First-principles data

Formula  Space group  Case  Theory  Remark  Result  measured
monoclinic beryllium gallium aluminum oxide (Be2Ga2Al4O11)  C2/c, #15  -  r2SCAN meta-GGA  -  bulk elastic modulus 226 GPa  -
trigonal Zr2CBi2  P-3m1, #164  -  r2SCAN meta-GGA  -  atomic volume 23.2 Å3/atom  -
rhombohedral ordered Ga0.5Al0.5Sb  R3m, #160  -  r2SCAN+rVV10  -  net magnetic moment μ 0.00 μB per atom  -
cubic manganese arsenide (MnAs)  Fm-3m, #225  -  r2SCAN meta-GGA  -  enthalpy of formation -0.40 eV atom⁻¹  MnAs (P63/mmc): formation enthalpy -56.9 kJ/mol
trigonal Se2S7  P31, #144  Se-site As (AsSe)  the study of a defect (r2SCAN+rVV10, against HSE06's band edges)  -  defect formation enthalpy at mid-gap EF under the growth conditions most favourable to the defect 1.05 eV  -
hexagonal intermetallic HfTiCu  P63/mmc, #194  (10-11) surface  r2SCAN meta-GGA  -  surface energy 1.90 J m-2  -
(H3O)CdI2Cl  P-3m1  -  r2SCAN+rVV10  -  computed band gap Eg 1.62 eV  -
normal spinel Mg2TiO4  Fd-3m  -  DFT (PBEsol)  -  crystal density 3.62 g/cm^3; formation energy with respect to competing phases 7 meV/atom  density 3.52 g/cm³ (293 K)
RbFeSe2  C2/c  (010) surface, sites: 1  the study of adsorption in the RPA (on RPBE's orbitals and r2SCAN+rVV10's structures)  -  hydrogen adsorption energy in the random phase approximation 0.73 eV  -
orthorhombic tungsten silicide (WSi2)  Fddd, #70  elements: metals  r2SCAN meta-GGA  -  minimum swap energy ΔE_swap over pairs of unlike atoms 4.21 eV  -
tetragonal Ta2Ir2Sr3KO12  P42/n, #86  -  DFT (PBEsol)  -  atomic volume 12.4 Å3/atom  -
triclinic lithium indium ruthenium oxide (LiIn14RuO24)  P-1, #2  -  r2SCAN meta-GGA  the magnetic order is undecided  net magnetic moment μ 0.07 μB per atom  -
tetragonal indium tin selenide (In4SnSe4)  I-4, #82  -  r2SCAN+rVV10  -  atomic volume 30.9 Å3/atom  -
triclinic Ta8Cs8Si8PoS39  P1, #1  -  HSEsol  -  enthalpy of formation -1.10 eV atom⁻¹  -
trigonal cerium bismuth thorium oxide (Ce8BiTh3O24)  P-3m1, #164  -  r2SCAN meta-GGA  -  crystal density 8.08 g/cm^3; formation energy with respect to competing phases 35 meV/atom; cohesive energy 6.92 eV atom⁻¹  -
triclinic Rb3B3O7  P-1, #2  -  HSE06 hybrid DFT  -  enthalpy of formation -2.06 eV atom⁻¹  -